Computed values

We ran r²SCAN on Lu2Ni5C3 (P4/mbm) and found that its atomic volume is 12.3 Å3/atom.
When Cs₂HgI₄ (cesium mercury iodide) (P2₁/m) is calculated with r²SCAN, the atomic volume is 50.4 Å3/atom. As measured, Cs2HgI4 (P21) has a volume of 50.80 Å³/atom (diffraction).
We ran r2SCAN+U on NiAlF₆ (nickel aluminum fluoride) (R3̄) and found that its atomic volume is 10.9 Å3/atom.
We ran HSE on BaCuAs (barium copper arsenide) (P6₃/mmc) and found that its atomic volume is 25.4 Å3/atom.